Calculated properties

Calculations on Al₃Fe₁₄Gd₂ in R3̄m, rhombohedral with PBE+U yield a lattice constant a of 8.496 Å and a cell parameter along the c axis of 12.64 Å. Calculations on Pt₂SSe₃ in P3m1, trigonal with PBE+D3(BJ) yield a lattice constant a of 3.725 Å, a cell parameter along the c axis of 9.518 Å, a mass density of 9.569 g cm⁻³ and a mean NN distance of 2.491 Å. With PBE+U, we obtain for K2Co3Ge5O14 in P-1 a lattice constant a of 6.151 Å, a b of 7.169 Å and a cell parameter along the c axis of 7.945 Å. With GGA-PBE, we obtain for Fe₂₁Nb₂C₆ in Fm3̄m, cubic a lattice constant a of 10.54 Å. Calculations on Al₄Ni₃Pt in R3, rhombohedral (uniaxial [0001] strain of -0.5%) with GGA-PBEsol yield a lattice constant a of 6.594 Å, a cell parameter along the c axis of 8.065 Å, a mass density of 7.859 g cm⁻³, a mean NN distance of 2.423 Å, a distance from nickel to the closest atom in its first coordination shell of 2.413 Å and a largest Ni–ligand distance in the first coordination shell of 2.880 Å. With GGA-PBE, we obtain for SnNiLa₂O₆ in P2₁/c, monoclinic a lattice constant a of 5.655 Å, a b of 5.821 Å, a cell parameter along the c axis of 9.808 Å, a mass density of 6.896 g cm⁻³, a mean NN distance of 2.156 Å and a conventional unit cell angle β of 124.7 degrees. With GGA-PBE, we obtain for Al₈V₄Tb in I4/mmm, tetragonal a lattice constant a of 9.103 Å and a cell parameter along the c axis of 5.227 Å. With GGA-PBEsol, we obtain for BaTi₂O₅ (barium dititanate) in C2, monoclinic (-1.2% (100) biaxial strain) a lattice constant a of 17.00 Å, a b of 3.863 Å, a cell parameter along the c axis of 9.309 Å, a mass density of 5.239 g cm⁻³, a mean NN distance of 1.945 Å and a distance from titanium to the closest atom in its first coordination shell of 1.724 Å. Measurements on BaTi2O5 (C2) find a = 16.909, b = 3.937, c = 9.419 Å (single crystal, on the paper's own axes). Measurements on unstrained BaTi2O5 (monoclinic, C2) find a density of 5.2 g/cm³ (single crystal). With PBE+D3(BJ), we obtain for Ga₇InSe₇S in P3m1, trigonal (uniaxial [112̄0] strain of +2%) a lattice constant a of 3.793 Å, a cell parameter along the c axis of 31.88 Å, a mass density of 4.905 g cm⁻³, a mean NN distance of 2.477 Å, a distance from selenium to the closest atom in its first coordination shell of 2.483 Å and a largest Se–ligand distance in the first coordination shell of 2.501 Å. With r²SCAN, we obtain for 27R-silicon carbide in R3m, rhombohedral (+3% (0001) biaxial strain) a lattice constant a of 3.169 Å, a cell parameter along the c axis of 67.66 Å, a mass density of 3.054 g cm⁻³, a mean NN distance of 1.895 Å, a distance from carbon to the closest atom in its first coordination shell of 1.892 Å and a largest C–ligand distance in the first coordination shell of 1.931 Å. As measured, unstrained SiC (27R, R3m) has a = 3.079, c = 67.996 Å (hexagonal axes) and a density of 3.21 g/cm³. With r²SCAN, we obtain for Mg3Cd3Zn2O8 in Pmm2 (+3% biaxial strain in the (001) plane) a lattice constant a of 3.197 Å, a b of 9.147 Å, a cell parameter along the c axis of 6.207 Å, a mass density of 6.121 g cm⁻³, a mean NN distance of 2.153 Å and a distance from magnesium to the closest atom in its first coordination shell of 2.104 Å. Calculations on TiSi2C3 in P3m1 with GGA-PBEsol yield a lattice constant a of 3.147 Å, a cell parameter along the c axis of 15.64 Å, a mass density of 3.469 g cm⁻³ and a mean NN distance of 1.910 Å. With GGA-PBE, we obtain for Ga2Al2P3As in Amm2 (+2.4% uniaxial strain along [010]) a lattice constant a of 3.936 Å, a b of 8.060 Å, a cell parameter along the c axis of 10.99 Å, a mass density of 3.441 g cm⁻³, a mean NN distance of 2.403 Å and a distance from aluminum to the closest atom in its first coordination shell of 2.393 Å. With PBE+D3(BJ), we obtain for BiSb₅Te₆ in P3m1, trigonal (+1.6% (0001) biaxial strain) a lattice constant a of 4.386 Å, a cell parameter along the c axis of 23.03 Å, a mass density of 6.852 g cm⁻³, a mean NN distance of 3.048 Å, a distance from tellurium to the closest atom in its first coordination shell of 3.026 Å and a largest Te–ligand distance in the first coordination shell of 3.406 Å. Calculations on Au₂Li in P3̄m1, trigonal (+3.6% (0001) biaxial strain) with GGA-PBEsol yield a lattice constant a of 2.926 Å, a cell parameter along the c axis of 6.671 Å, a mass density of 13.46 g cm⁻³, a mean NN distance of 2.696 Å, a distance from lithium to the closest atom in its first coordination shell of 2.696 Å and a largest Li–ligand distance in the first coordination shell of 2.926 Å. Calculations on GeSi5N8 in Pm (+2% uniaxial strain along [010]) with GGA-PBE yield a lattice constant a of 7.689 Å, a b of 3.014 Å, a cell parameter along the c axis of 7.712 Å, a mass density of 3.480 g cm⁻³, a mean NN distance of 1.752 Å and a distance from germanium to the closest atom in its first coordination shell of 1.824 Å. Calculations on Ni₃Pd in R3̄m, rhombohedral (NM calculation) with GGA-PBE yield a lattice constant a of 2.604 Å, a cell parameter along the c axis of 49.53 Å, a mass density of 9.677 g cm⁻³ and a mean NN distance of 2.514 Å. Calculations on Cr₂Nb₃N₅ in C2/m, monoclinic (+3.6% (100) biaxial strain) with GGA-PBE yield a lattice constant a of 9.740 Å, a b of 4.466 Å, a cell parameter along the c axis of 7.062 Å, a mass density of 7.128 g cm⁻³, a mean NN distance of 2.099 Å and a distance from nitrogen to the closest atom in its first coordination shell of 2.044 Å. Calculations on TiCuAl4 in Amm2 (+1% biaxial strain in the (001) plane) with GGA-PBE yield a lattice constant a of 3.905 Å, a b of 3.982 Å, a cell parameter along the c axis of 11.88 Å, a mass density of 3.945 g cm⁻³, a mean NN distance of 2.734 Å and a distance from titanium to the closest atom in its first coordination shell of 2.791 Å. With GGA-PBE, we obtain for ReMnBa₂Sb₄ in I4̄m2, tetragonal (uniaxial [110] strain of +0.75%) a lattice constant a of 4.354 Å, a cell parameter along the c axis of 24.91 Å, a mass density of 7.056 g cm⁻³, a mean NN distance of 3.001 Å, a distance from rhenium to the closest atom in its first coordination shell of 2.692 Å and a largest Re–ligand distance in the first coordination shell of 2.692 Å. With rVV10, we obtain for MoSn3Se8 in P-3m1 a lattice constant a of 3.817 Å, a cell parameter along the c axis of 24.36 Å, a mass density of 5.856 g cm⁻³ and a mean NN distance of 2.728 Å. With rev-vdW-DF2, we obtain for W₃MoTe₈ in Imm2, orthorhombic (uniaxial [001] strain of -1.5%) a lattice constant a of 3.547 Å, a b of 28.27 Å, a cell parameter along the c axis of 6.032 Å, a mass density of 9.159 g cm⁻³, a mean NN distance of 2.725 Å and a distance from tellurium to the closest atom in its first coordination shell of 2.722 Å. With DFT-LDA, we obtain for W3MoO12 in P4/mmm (+1% biaxial strain in the (110) plane) a lattice constant a of 7.579 Å, a cell parameter along the c axis of 3.824 Å, a mass density of 6.347 g cm⁻³, a mean NN distance of 1.897 Å, a distance from oxygen to the closest atom in its first coordination shell of 1.889 Å and a largest O–ligand distance in the first coordination shell of 1.912 Å. With rev-vdW-DF2, we obtain for ZnSnS₂ in R3̄m, rhombohedral (uniaxial [0001] strain of +3%) a lattice constant a of 3.837 Å, a cell parameter along the c axis of 48.09 Å, a mass density of 4.033 g cm⁻³, a mean NN distance of 2.465 Å, a distance from zinc to the closest atom in its first coordination shell of 2.297 Å and a largest Zn–ligand distance in the first coordination shell of 2.297 Å. Calculations on alpha-cristobalite silicon dioxide in P4₁2₁2, tetragonal (1.5 GPa) with GGA-PBEsol yield a lattice constant a of 4.897 Å, a cell parameter along the c axis of 6.743 Å, a mass density of 2.468 g cm⁻³, a mean NN distance of 1.621 Å, a distance from silicon to the closest atom in its first coordination shell of 1.621 Å and a largest Si–ligand distance in the first coordination shell of 1.622 Å. In the lab, SiO2 (cristobalite, P41212) at ambient pressure shows a density of 2.26 g/cm³ (X-ray density, phase in fly ash sintered at 1200 C, X-ray diffraction). In the lab, SiO2 (α-cristobalite, P41212) at ambient pressure shows a = 4.973, c = 6.926 Å. Calculations on Hf₂S₂SeTe in P3m1, trigonal (+2.4% (0001) biaxial strain) with PBE+D3(BJ) yield a lattice constant a of 3.690 Å, a cell parameter along the c axis of 12.53 Å, a mass density of 7.056 g cm⁻³, a mean NN distance of 2.651 Å, a distance from sulfur to the closest atom in its first coordination shell of 2.539 Å and a largest S–ligand distance in the first coordination shell of 2.587 Å. With GGA-PBE, we obtain for Ti₂CaBaO₆ in Amm2, orthorhombic a lattice constant a of 7.843 Å, a b of 5.633 Å, a cell parameter along the c axis of 5.712 Å, a mass density of 4.858 g cm⁻³, a mean NN distance of 2.026 Å and a distance from barium to the closest atom in its first coordination shell of 2.767 Å. Calculations on delafossite CuRhO2 in R-3m with GGA-PBEsol yield a lattice constant a of 3.070 Å, a cell parameter along the c axis of 16.95 Å, a mass density of 7.143 g cm⁻³, a mean NN distance of 1.879 Å, a distance from oxygen to the closest atom in its first coordination shell of 1.827 Å and a largest O–ligand distance in the first coordination shell of 2.034 Å. Experimentally, it has a = 3.08, c = 17.09 Å. Calculations on BAlSb₂ in R3m, rhombohedral (+0.5% (0001) biaxial strain) with GGA-PBE yield a lattice constant a of 4.068 Å, a cell parameter along the c axis of 20.37 Å, a mass density of 4.799 g cm⁻³, a mean NN distance of 2.410 Å, a distance from aluminum to the closest atom in its first coordination shell of 2.591 Å and a largest Al–ligand distance in the first coordination shell of 2.696 Å. Calculations on ScGaN2 in P4/mmm with GGA-PBEsol yield a lattice constant a of 3.082 Å, a cell parameter along the c axis of 4.390 Å, a mass density of 5.682 g cm⁻³ and a mean NN distance of 2.179 Å. With GGA-PBEsol, we obtain for Ba2TiSnO6 in P4/mmm a lattice constant a of 4.067 Å, a cell parameter along the c axis of 8.098 Å, a mass density of 6.659 g cm⁻³ and a mean NN distance of 2.166 Å. With GGA-PBE, we obtain for Pd₃Co₅ in P6̄m2, hexagonal (uniaxial [0001] strain of +0.5%) a lattice constant a of 2.636 Å, a cell parameter along the c axis of 16.96 Å, a mass density of 9.987 g cm⁻³, a mean NN distance of 2.529 Å, a distance from cobalt to the closest atom in its first coordination shell of 2.462 Å and a largest Co–ligand distance in the first coordination shell of 2.636 Å.